Computed values

revTPSS run on monoclinic Tl₂TeI₆ in P2₁/c finished: calculated minimum vertical gap between the valence and conduction bands = 1.81 eV [experiment: optical gap = 1.47 eV (optical)]
HSE06 with spin-orbit coupling run on chalcopyrite CdSiP₂, single point on the r2SCAN geometry finished: calculated minimum vertical gap between the valence and conduction bands = 2.00 eV [experiment: smallest direct gap = 2.71 eV (300 K, reflectance spectra)]